| formula | space group | system | theory | result | experimental value |
|---|---|---|---|---|---|
| YCr2ZrO6 | P21, No. 4 | - | r²SCAN | lead of the best altermagnetic order over the best other -10.2 meV per magnetic atom | - |
| RbAu | P-43n | - | r²SCAN | volume 36 Å³/atom | RbAu (Pm-3m): volume 34.41 Å³/atom (293 K, diffraction) |
| gallia | I4/m, No. 87 | - | DD-RSH-CAM with spin-orbit coupling | calculated excess of the least direct gap over the band gap by DD-RSH-CAM 0.02 eV | - |
| Sc3Co3Ge2As | P-62m, No. 189 | double counting: fixed, kelvin: 600 | PBEsol+DMFT at 600 K with a fixed double counting, paramagnetic | paramagnet's gap by DMFT 0.0 eV; mass enhancement by DMFT 1.90; electronic heat capacity coefficient γ by DMFT, per formula unit 34.4 mJ/(mol K²); paramagnet's largest lasting local moment along one axis by DMFT 0.60 μB; largest instantaneous local moment along one axis by DMFT 1.53 μB | - |
| FeRu3 | P-6m2, No. 187 | - | PBEsol+DMFT at 600 K with a fixed double counting, paramagnetic | paramagnet's gap by DMFT 0.0 eV; mass enhancement by DMFT 1.66; electronic heat capacity coefficient γ by DMFT, per formula unit 15.8 mJ/(mol K²); largest instantaneous local moment along one axis by DMFT 2.17 μB; paramagnet's largest lasting local moment along one axis by DMFT 1.01 μB | - |
| ScAgSn | F-43m, No. 216 | - | HSE | calculated band gap 0.0 eV | - |
| SrMo6Se6 | P-1, No. 2 | - | r2SCAN+rVV10 | shear modulus 29 GPa; Young's modulus 72 GPa | - |
| Sc3MoN5 | P2/m, No. 10 | - | r²SCAN | density 4.56 g/cm³; energy above competing phases 114 meV/atom; cohesive energy 6.12 eV/atom; states at Fermi level 0.08 per eV per atom | - |
| barium diazenide | C2/c, No. 15 | - | r²SCAN | volume 19 Å³/atom | volume 18.37 Å³/atom (295 K, diffraction) |
| (10-12)-oriented YRhSb surface | P63mc, No. 186 | - | r²SCAN | surface energy 1.0 J/m2 | - |
| Ni5SnO4(BO3)2 | Pnma | - | r2SCAN+U | net magnetic moment 0.0 μB/atom | - |
| ZrTiCr2Ge2 | Pmn21, No. 31 | - | r²SCAN | bulk modulus 118 GPa | - |
| ordered In0.5Al1.5O3 | Pnma, No. 62 | - | HSE | formation energy -2.7 eV/atom | - |
| Ho2CuO4 | Cmce, No. 64 | - | r²SCAN | density 8.85 g/cm³; energy above competing phases 12 meV/atom | - |
| Y3Co13Al2 | Cmmm | u: 6.9, double counting: fixed, bands: r2scan, kelvin: 600 | r2SCAN+DMFT at 600 K with U = 6.9 eV and a fixed double counting | magnetic ions' share of the states at the poorer edge of the gap by DMFT, taken as 0 if there is no gap or a wide band sets it 0.00 % | - |
| tetrairon mononitride | Cmce, No. 64 | - | r²SCAN | formation energy 0.0 eV/atom | Fe4N (Pm-3m): formation enthalpy -2.5 kcal/mol (298 K) |